compound & symmetry & system & theory & remark & result & expt. \\
\hline
NaAg₂InCl₆ & R3 & - & DFT (PBEsol) & - & lowest optical-branch frequency at the BZ center (negative for an imaginary mode) 39.14 1/cm; average high-frequency dielectric constant 3.804; zero-frequency electronic refractive index (directional average) 1.950 & - \\
V₅CrFe₄ & P4/mmm & - & rVV10 & - & lowest optical-branch frequency at the BZ center (negative for an imaginary mode) 71.99 1/cm & - \\
Hg2Mg4S3Se3 & P3m1 & - & MACE-MPA-0+D3(BJ) (machine-learned potential) & - & bulk modulus B0 53 GPa & - \\
Mg₃LiAg₂ & P4/mmm & - & SevenNet-0 (machine-learned potential) & - & G_Hill 13.54 GPa; isotropic Young's modulus in the Voigt–Reuss–Hill (VRH) scheme 36.81 GPa; elastic stiffness coefficient c11 53.49 GPa; elastic stiffness coefficient c12 43.67 GPa; elastic stiffness coefficient c13 39.24 GPa; elastic stiffness coefficient c33 46.11 GPa & - \\
Ag₂FeSnS₄ & Fmm2 & +1% biaxial strain in the (001) plane & DFT (PBEsol) & - & unit-cell edge length a 7.837 Å; lattice parameter b 7.837 Å; cell length c 11.43 Å; density 4.905 g cm⁻³; avg. NN distance rNN 2.341 Å; shortest Fe nearest-neighbour distance 2.254 Å & unstrained Ag2FeSnS4 (hocartite, I-42m): density 4.77 g/cm³ (calculated for ideal formula, X-ray cell) \\
FeO (iron(II) oxide) & P6₃/mmc & spins parallel & PBEsol+SOC & - & electronic density of states near the Fermi level (within about 0.4 eV) 0.641 states/eV per atom; largest atomic spin magnetic moment 3.578 Bohr magnetons; maximum absolute site-resolved orbital moment m_orb 0.057 Bohr magnetons & FeO (Fm-3m): ordered moment 4.03 μB (for Fe, for the composition Fe₀.₉₉O, at 8 K, by neutron diffraction, on a powder) \\
C20H18N4 & P-1 & - & PET-MAD-S 1.6+D3(BJ) (machine-learned potential) & - & lowest optical-branch frequency at the BZ center (negative for an imaginary mode) 64.06 1/cm & - \\
Cu₇Ag & P6̄m2 & +0.75% biaxial strain in the (10-10) plane & DFT (PBEsol) & - & volume per atom 12.2 Å³/atom & - \\
RaHg2P2 & P-3m1 & - & PET-MAD-S 1.6 (machine-learned potential) & - & formation energy from the elements -0.32 eV/atom & - \\
Co₂Fe & I4/mcm & - & DFT (PBEsol) & - & formation energy from the elements 0.29 eV/atom & - \\
Heusler MnCo₂Si & Fm3̄m & +1.2% biaxial strain in the (001) plane & PBEsol+SOC & - & magnetization M 1.25 μB/atom & unstrained MnCo2Si (L2_1 Heusler, Fm-3m): saturation moment per atom 1.23 μB \\
HfMgTi₂P₂ & I4mm & - & DFT (PBEsol) & - & bulk modulus B0 131 GPa & - \\
Cd₃HgZn₄S₈ & R3m & - & Stillinger-Weber (force field) & without LO-TO splitting & top zone-centre optical mode 451 1/cm & - \\
AgHg₂GaTe₄ & I4̄2m & - & DFT (r2SCAN) & - & unit-cell edge length a 6.461 Å; cell length c 12.67 Å; density 6.840 g cm⁻³; avg. NN distance rNN 2.715 Å; shortest Ag nearest-neighbour distance 2.796 Å; largest Ag–ligand distance in the first coordination shell 2.796 Å & - \\
C₁₀H₉NO₂ & P2₁ & at 4 GPa & HISS & - & calculated direct gap Eg,dir 4.154 eV & - \\
CaAg₆Pb₂ & P4/mmm & - & DFT (PBEsol) & doubtful: the k-mesh, or the interpolation on it, may be too coarse & electronic density of states near the Fermi level (within about 0.2 eV) 0.358 states/eV per atom & - \\
Co₆In₅Al & Cmmm & - & PBEsol+DMFT & - & maximum PM-phase persistent d-shell moment 0.353 Bohr magnetons; largest unscreened (instantaneous) d-shell local moment 1.409 Bohr magnetons; quasiparticle mass enhancement 1/Z 1.784 & - \\
Fe2Pt3Pd7 & C2/m & - & SOGGA & doubtful: it includes the strain energy of another functional's geometry & formation energy from the elements -0.09 eV/atom & - \\
AgAuCu₄ & C2/m & -1.5% uniaxial strain along [010] & EAM (force field) & - & volume per atom 13.9 Å³/atom & - \\
IrPtNi₃Al₅ & P4mm & +2.4% biaxial strain in the (001) plane & rSCAN & - & electronic density of states near the Fermi level (within about 0.2 eV) 0.344 states/eV per atom & - \\
Mn5S6 & P-31c & - & SevenNet-l3i5 (machine-learned potential) & not the ground state & bulk modulus B0 60 GPa & - \\
ScSn2TaO6 & Fm-3m & - & TPSS & - & electron effective mass m* 0.24 m0 & - \\
CrSn₂ & P6₂22 & - & DFT (r2SCAN) & - & volume per atom 22.4 Å³/atom & CrSn2 (Fddd): volume 19.60 Å³/atom (diffraction) \\
EuSrTi₂O₆ & I4̄2m & -0.75% biaxial strain in the (001) plane & MACE-MPA-0 (machine-learned potential) & - & strain energy Es 1.290 meV per atom; mean in-plane stress (negative in compression) -2.271 GPa & - \\
Mg₂GeO₄ (magnesium orthogermanate) & Fd3̄m & at 2.5 GPa & hybrid DFT (HSE06) & - & electron effective mass m* 0.35 m0 & - \\
BaFe₂N₄O₁₄ & C2/c & - & DFT (PBEsol) & - & volume per atom 13.3 Å³/atom & - \\
Fe6GaCd & P4/mmm & - & DFT (r2SCAN) & - & density 8.324 g cm⁻³; avg. NN distance rNN 2.582 Å; unit-cell edge length a 3.755 Å; cell length c 7.320 Å; mean distance between the cadmium site and the 12 closest atoms 2.676 Å & - \\
Hg2CuTi-type Mn₂CoGe & - & - & r2SCAN-L & doubtful & magnetization M 0.75 μB/atom & saturation moment per atom 0.7475 μB (polycrystal, 5 K, SQUID) \\
ScFeSb & P6₃mc & - & SevenNet-0 (machine-learned potential) & doubtful: it relaxed to a cell whose proportions differ from the given one's by over 8%; without LO-TO splitting & top zone-centre optical mode 185 1/cm & - \\
Cs₂LiRhF₆ & P3̄m1 & +1% uniaxial strain along [11-20] & DFT (PBEsol) & - & volume per atom 17.0 Å³/atom & - \\
BTe3O3F15 & P63/m & -3% biaxial strain in the (0001) plane & r2SCAN+D3(BJ) & - & volume per atom 13.4 Å³/atom & unstrained BTe3O3F15 (P63/m): volume 15.40 Å³/atom (diffraction) \\
PbCd₂S₃ & P3m1 & - & PET-OMAD-S (machine-learned potential) & without LO-TO splitting & top zone-centre optical mode 295 1/cm & - \\